Simulation summary

r²SCAN+rVV10 predicts that La3Te4 (space group I-43d) has a mean atomic volume of 32.1 Å^3/atom. In experiments on it, the volume is 31.88 Å³/atom (diffraction). DFT (r2SCAN) predicts that Pb7GaTi8O24 (space group P4mm) has a mean atomic volume of 13.3 Å^3/atom.